Calculated properties

Q: What does HSE06 hybrid DFT give for titanite-type CaSi2O5 (remark: doubtful)?
A: The hole mass (harmonic mean over directions) is 2.290 m_e.

Task: estimate the HSE03 result for C10F4N4S4 (P2_1/c, no. 14) (remark: doubtful).
Answer: hole mass (harmonic mean over directions) 1.798 m_e

Q: What does DFT-LDA give for Cs2InI5 (P4/mmm, no. 123) (remark: doubtful)?
A: The hole mass (harmonic mean over directions) is 0.683 m_e.

Q: What does r2SCAN meta-GGA give for In3Ga5P5As3 (Pmm2, no. 25)?
A: The hole mass (harmonic mean over directions) is 0.193 m_e and the median energy of the optical transitions is 4.460 eV.

Task: estimate the r2SCAN+D3(BJ) result for xenon (P6_3/mmc, no. 194).
Answer: hole mass (harmonic mean over directions) 1.666 m_e

Task: estimate the r2SCAN meta-GGA result for Zn3SSeTe (Imm2, no. 44) (+3% strain along [010], no Poisson relaxation).
Answer: hole mass (harmonic mean over directions) 0.293 m_e, energy relative to the unstrained cell 6.702 meV/atom and uniaxial stress, positive in tension 3.065 GPa

Q: What does MS1 give for C2H6O6 (P2_1/c, no. 14) (remark: doubtful)?
A: The hole mass (harmonic mean over directions) is 1.751 m_e.

Task: estimate the r2SCAN meta-GGA result for MgAgAlSe3 (Cm, no. 8).
Answer: hole mass (harmonic mean over directions) 0.963 m_e, shear modulus (Hill average) 16.91 GPa, Young's modulus (Hill average) 46.00 GPa, Poisson's ratio (Hill average) 0.360 and longitudinal speed of sound in a polycrystal 4.217 km/s

Q: What does r2SCAN meta-GGA give for Ag2CdZn3Ga2S8 (P1, no. 1) (uniaxial strain ε = -3% along [010])?
A: The hole mass (harmonic mean over directions) is 0.558 m_e, the energy relative to the unstrained cell is 4.208 meV/atom and the uniaxial stress, positive in tension is -1.977 GPa.

Task: estimate the DFT-LDA result for CuVF6 (R-3) (remark: doubtful).
Answer: hole mass (harmonic mean over directions) 1.197 m_e

Q: What does SCC-DFTB+LJ (tight binding) give for C18H14O2S2 (P-1) (at 2 GPa) (remark: doubtful)?
A: The hole mass (harmonic mean over directions) is 3.343 m_e.

Q: What does r2SCAN meta-GGA give for HgZn3S4 (P3m1) (+2% biaxial strain in the (0001) plane)?
A: The hole mass (harmonic mean over directions) is 0.470 m_e, the energy relative to the unstrained cell is 6.535 meV/atom and the mean in-plane stress, positive in tension is 2.429 GPa.

Task: estimate the r2SCAN meta-GGA result for Al5P2AsSb2 (Cm, no. 8).
Answer: hole mass (harmonic mean over directions) 0.334 m_e and energy relative to the Imm2 order -10.36 meV/atom

Q: What does r2SCAN meta-GGA give for Sr2TeSeV4O16 (C2/m) (at 6 GPa)?
A: The hole mass (harmonic mean over directions) is 1.603 m_e.

Task: estimate the r2SCAN meta-GGA result for silicon(IV) oxide (P2_1/c, no. 14) (remark: doubtful).
Answer: hole mass (harmonic mean over directions) 2.903 m_e

Task: estimate the DFT (PBEsol) result for BaCaPb (P4/nmm, no. 129) (remark: doubtful: the gap is so narrow that the bands may be inverted).
Answer: hole mass (harmonic mean over directions) 0.175 m_e

Task: estimate the BLYP result for Rb2NbO3F (I4mm, no. 107).
Answer: hole mass (harmonic mean over directions) 1.711 m_e

Task: estimate the rev-vdW-DF2 result for carbon dioxide (P4_2/mnm, no. 136) (remark: doubtful).
Answer: hole mass (harmonic mean over directions) 3.361 m_e

Task: estimate the r2SCAN-L result for KTaO3 (Pm-3m) (remark: doubtful).
Answer: hole mass (harmonic mean over directions) 1.557 m_e

Q: What does DFT (PBEsol) give for InGa6As7 (R3m, no. 160) (fixed InGa6P7 cell)?
A: The hole mass (harmonic mean over directions) is 0.197 m_e.

Q: What does rVV10 give for C4H5NO4Se (P-1) (on the lattice of C4H5NO4S) (remark: doubtful)?
A: The hole mass (harmonic mean over directions) is 3.547 m_e.

Q: What does HLE16 give for Ga4AlAs3Sb2 (Imm2, no. 44) (at 1 GPa)?
A: The hole mass (harmonic mean over directions) is 0.104 m_e.

In experiments on CsPbBr3 (Pnma), the hole mass is 0.26 m_e (angle-resolved photoelectron spectroscopy).
Q: What does r2SCAN+D3(BJ) give for CsPbBr3 (P4/mbm)?
A: The hole mass (harmonic mean over directions) is 0.240 m_e.

Task: estimate the PBEsol+D3(BJ) result for Li8SnGeO8 (Amm2, no. 38).
Answer: hole mass (harmonic mean over directions) 1.500 m_e